Computed values

Task: estimate the DFT (PBE) result for an As dopant on a Se site in ordered SnS1.5Se0.5 [Ima2, #46] (1 in 4).
Answer: lattice constant a 7.502 Å, lattice constant b 10.76 Å, lattice constant c 7.466 Å, mean distance from the doped site to its 3 nearest neighbours 2.758 Å and change in volume per atom -0.534 %

Task: estimate the DFT (PBE) result for a Cl dopant on an O site (site 5 of 5) in B-type Y2O3 (1 in 18).
Answer: lattice constant a 13.90 Å, lattice constant b 3.599 Å, lattice constant c 8.794 Å, mean distance from the doped site to its 6 nearest neighbours 2.773 Å and change in volume per atom 2.973 %

Task: estimate the DFT (r2SCAN) result for ZnO [P63mc, #186].
Answer: lattice constant a 3.234 Å and lattice constant c 10.49 Å

Task: estimate the DFT (PBE) result for C substituting for N in Hf2N2S [P63/mmc] (1 in 12).
Answer: lattice constant a 3.600 Å, lattice constant c 12.81 Å, mean distance from the doped site to its 4 nearest neighbours 2.168 Å and change in volume per atom 0.591 %

Q: What does DFT (PBEsol) give for HfGeSi2O8 [Pmm2]?
A: The lattice constant a is 6.246 Å, the lattice constant b is 6.256 Å and the lattice constant c is 5.777 Å.

Q: What does DFT (r2SCAN) give for a Sn dopant on an Al site in GaAl2Sb2As [Cm, #8] (1 in 10)?
A: The lattice constant a is 7.395 Å, the lattice constant b is 12.80 Å, the lattice constant c is 4.314 Å, the mean distance from the doped site to its 4 nearest neighbours is 2.781 Å and the change in volume per atom is 2.289 %.

Task: estimate the DFT (PBE) result for Li4Mg2PbSn [R-3m, #166].
Answer: lattice constant a 4.769 Å and lattice constant c 23.38 Å

Q: What does DFT (PBE) give for a Zn dopant on a Li site (site 1 of 2) in Li2TaNbO6 [R3, #146] (1 in 8)?
A: The lattice constant a is 5.206 Å, the lattice constant c is 13.97 Å, the mean distance from the doped site to its 6 nearest neighbours is 2.197 Å and the change in volume per atom is 0.809 %.

Q: What does DFT (r2SCAN) give for ScBC [P63/mmc, #194]?
A: The lattice constant a is 2.913 Å and the lattice constant c is 7.339 Å.

Task: estimate the PBE+D3(BJ) result for a Cl dopant on an O site (next to 3 Pt) in IrPtO4 [P-3m1, #164] (under -1.6% of biaxial strain in the (0001) plane, 6.25% Cl).
Answer: lattice constant a 3.094 Å, lattice constant c 8.947 Å, mean distance from the doped site to its 3 nearest neighbours 2.388 Å and change in volume per atom 5.037 %

Q: What does DFT (PBE) give for CaAl2Si2-type BaCd2As2 [P-3m1]?
A: The lattice constant a is 4.590 Å and the lattice constant c is 7.753 Å.
Experiment gives it a = 4.492, c = 7.689 Å (powder X-ray diffraction).

Q: What does DFT (r2SCAN) give for an As dopant on a Ge site (site 1 of 3) in Sn5SiGe6 [P31m, #157] (1 in 18)?
A: The lattice constant a is 7.396 Å, the lattice constant c is 6.981 Å, the mean distance from the doped site to its 4 nearest neighbours is 2.671 Å and the change in volume per atom is 0.718 %.

Q: What does PBE+D3(BJ) give for a S dopant on a Cl site in ZrPCl [P3m1, #156] (under +2.4% of biaxial strain in the (0001) plane, 1 in 9)?
A: The lattice constant a is 3.744 Å, the lattice constant c is 5.782 Å, the mean distance from the doped site to its 3 nearest neighbours is 2.588 Å and the change in volume per atom is -1.449 %.

Q: What does DFT (PBE) give for a Se dopant on a Bi site in Al5Sb4Bi [I-4m2, #119] (1 in 5)?
A: The lattice constant a is 4.419 Å, the lattice constant c is 31.34 Å, the mean distance from the doped site to its 4 nearest neighbours is 2.634 Å and the change in volume per atom is -0.398 %.

Task: estimate the r2SCAN+rVV10 result for a Ga dopant on a Pb site in Pb2Bi2Te5 [P-3m1, #164] (25% Ga).
Answer: lattice constant a 4.384 Å, lattice constant c 18.43 Å, mean distance from the doped site to its 3 nearest neighbours 2.788 Å and change in volume per atom -3.202 %

Task: estimate the PBE+D3(BJ) result for TeS2 [C2, #5] (remark: doubtful).
Answer: lattice constant a 7.480 Å

Task: estimate the DFT (PBEsol) result for orthorhombic MgSiN2 [Pna21].
Answer: lattice constant a 5.276 Å, lattice constant b 6.472 Å and lattice constant c 4.994 Å
Experimentally, MgSiN2 (Pna21) has a = 5.272, b = 6.473, c = 4.986 Å (300 K, time-of-flight neutron powder diffraction, on the paper's own axes).

Q: What does DFT (PBEsol) give for hexagonal GaP?
A: The lattice constant a is 3.831 Å and the lattice constant c is 6.315 Å.
In the lab, GaP (P63mc) shows a = 3.842, c = 6.335 Å (nanostructure, synchrotron X-ray diffraction).

Q: What does DFT (r2SCAN) give for HfTiSi3Ge [Cm, #8]?
A: The lattice constant a is 7.235 Å, the lattice constant b is 7.254 Å and the lattice constant c is 7.368 Å.

Task: estimate the DFT (PBE) result for InPbTe2 [R-3m, #166].
Answer: lattice constant a 4.511 Å and lattice constant c 22.59 Å

Q: What does DFT (PBE) give for CsLaNF [R3m, #160]?
A: The lattice constant a is 3.855 Å, the lattice constant c is 21.51 Å, the density is 5.486 g/cm³, the mean distance to the nearest neighbour is 2.678 Å and the shortest distance between two atoms is 2.407 Å.

Task: estimate the DFT (PBE) result for a (0001) film of Rh2S3 (about 8 Å thick).
Answer: lattice constant a 6.006 Å and mean distance to the nearest neighbour 2.285 Å

Q: What does DFT (PBEsol) give for a (001) film of InI (about 12 Å thick)?
A: The lattice constant a is 4.740 Å, the lattice constant b is 12.43 Å, the mean distance to the nearest neighbour is 3.189 Å and the height between the outermost atoms is 9.339 Å.

Task: estimate the DFT (PBEsol) result for BeTiNi2 [P4/mmm].
Answer: lattice constant a 2.596 Å and lattice constant c 6.345 Å

Task: estimate the DFT (r2SCAN) result for SnPtS3Se [Ima2, #46].
Answer: lattice constant a 7.524 Å, lattice constant b 10.23 Å and lattice constant c 7.195 Å

Q: What does DFT (PBEsol) give for Sc substituting for Ti in half-Heusler TiPtSn [F-43m] (1 in 8)?
A: The lattice constant a is 6.177 Å, the mean distance from the doped site to its 4 nearest neighbours is 2.726 Å and the change in volume per atom is 1.119 %.

Task: estimate the DFT (PBEsol) result for Cd substituting for Al in AgAlS2 [P3m1] (1 in 9).
Answer: lattice constant a 3.532 Å, lattice constant c 6.734 Å, mean distance from the doped site to its 6 nearest neighbours 2.614 Å and change in volume per atom 1.831 %

Task: estimate the DFT (PBEsol) result for ordered Si0.5Ge0.5 [Imm2, #44].
Answer: lattice constant a 3.929 Å, lattice constant b 6.790 Å and lattice constant c 6.801 Å

Q: What does DFT (PBEsol) give for a Ge dopant on a Sn site (6-fold site) in shandite-type Co3Sn2S2 (1 in 8)?
A: The lattice constant a is 5.287 Å, the lattice constant c is 12.84 Å, the mean distance from the doped site to its 6 nearest neighbours is 2.533 Å and the change in volume per atom is -1.267 %.

Q: What does DFT (r2SCAN) give for Co2NiSi6 [P-3m1, #164]?
A: The lattice constant a is 3.759 Å and the lattice constant c is 9.262 Å.

Q: What does DFT (r2SCAN) give for Ru5Si3 [Pbam, #55]?
A: The lattice constant a is 5.240 Å, the lattice constant b is 9.793 Å and the lattice constant c is 4.022 Å.

Task: estimate the DFT (PBEsol) result for a N dopant on an O site (site 4 of 4) in YScSi2O7 [C2, #5] (7.14% N).
Answer: lattice constant a 6.668 Å, lattice constant b 8.761 Å, lattice constant c 4.724 Å, mean distance from the doped site to its nearest neighbour 1.706 Å and change in volume per atom 1.428 %